At the DFT (r2SCAN) level, Mo2Ru (P-3m1) shows a mean atomic volume of 15.0 A^3/atom.

At the MACE-MPA-0 (machine-learned potential) level, MnFeCoNi (I-4m2) (under 3 GPa pressure) shows a mean atomic volume of 11.2 A^3/atom.

At the DFT (r2SCAN) level, MnAgCu2 (R-3m) shows a mean atomic volume of 13.9 A^3/atom.

According to Stillinger-Weber (force field), Cd4ZnSe3STe (C2) (Imm2 order with 20% unlike pairs) has a mean atomic volume of 27.2 A^3/atom.

At the OFR2 level, lithium hexafluoromolybdate(IV) (Li2MoF6) (P312) (-1.5% biaxial strain parallel to (0001)) shows a mean atomic volume of 10.8 A^3/atom. When unstrained Li2MoF6 (P42/mnm) is measured, the volume is 11.21 Å³/atom (diffraction).

According to hybrid DFT (HSE06), Au3CuSn3 (R-3) has a mean atomic volume of 22.1 A^3/atom.

According to optB88-vdW, TiPt6Sn (P4/mmm) has a mean atomic volume of 16.2 A^3/atom.

According to DFT (r2SCAN), rhombohedral dysprosium oxyfluoride has a mean atomic volume of 13.3 A^3/atom.